Formula, Space group, System, Theory, Remark, Result, lab value
Zn3HfCd2, P4/mmm, -, DFT-PBEsol, -, elastic constant C33 102.8 GPa; elastic constant C44 54.72 GPa; Poisson's ratio (Hill average) 0.327; longitudinal speed of sound in a polycrystal 3.732 km/s; transverse speed of sound in a polycrystal 1.894 km/s; elastic Debye temperature 244.6 K, -
alpha-B, R-3m, biaxially strained by +1.2% in the (0001) plane, DFT (LDA), -, calculated smallest direct gap 1.947 eV, "B (amorphous): smallest direct gap = 2.08 eV (298 K, onset of direct absorption, tentative assignment, 0.37 um film, optical absorption)"
NbTaVC3, Imm2, -, DFT-PBEsol, -, lowest optical phonon at the zone centre (negative if imaginary) 142.1 cm⁻¹, -
ZnCd2BeS4, R3m, -1.2% [11-20] uniaxial strain, DFT-PBEsol, -, lowest optical phonon at the zone centre (negative if imaginary) 32.91 cm⁻¹; mean electronic relative permittivity 6.110; long-wavelength refractive index (mean over directions) 2.472, -
AlGa3P2Sb2, R3m, -, DFT (r2SCAN), -, volume 24.6 Å³/atom, -
AlGa2ScN4, P-4m2, biaxially strained by -1% in the (110) plane, MACE-MPA-0 (machine-learned potential), -, volume 11.9 Å³/atom, -
ZnHgCd2Te4, P3m1, under +6.75% shear between [0001] and [11-20], hybrid DFT (HSE06), -, calculated band gap 0.93 eV, -
PbPtS, Pca2_1, -, PET-MAD-S 1.6 (machine-learned potential), without LO-TO splitting, top optical phonon 291 cm-1, -
Ag5BrI4, I4/mmm, -1% biaxial strain in the (110) plane, r2SCAN+D4, -, "energy relative to the unstrained cell 1.209 meV/atom; mean in-plane stress, positive in tension -0.732 GPa", -
SnHfS2Te2, P3m1, -, mBEEF, -, calculated band gap 0.00 eV, -
ordered ScW0.5Mo0.5, P4mm, -, DFT-PBEsol, -, lowest optical phonon at the zone centre (negative if imaginary) 123.5 cm⁻¹; resistivity from phonons at 300 K (in the basal plane) 14.28 μΩ cm; resistivity from phonons at 300 K (along c) 31.28 μΩ cm; electron-phonon coupling constant λ 0.224; electrons' mean free path at 300 K 8.569 nm, -
HfLaGe, Fmmm, -, optB88-vdW, -, density of states within about 0.4 eV of the Fermi level 1.237 states/eV per atom, -
In2ScYN4, P4/mmm, -, hybrid DFT (HSE06), -, calculated smallest direct gap 1.187 eV, -
B2 InPd, -, biaxially strained by +1% in the (111) plane, DFT (r2SCAN), without LO-TO splitting, top optical phonon 148 cm-1, -
1T-TiSe2, -, -1.2% [1-100] uniaxial strain, rVV10, -, volume 22.3 Å³/atom, unstrained TiSe2 (P-3m1): volume = 21.60 Å³/atom (diffraction)
Ti3Si4C7, R3m, biaxially strained by +2% in the (10-10) plane, DFT (r2SCAN), without LO-TO splitting, top optical phonon 832 cm-1, -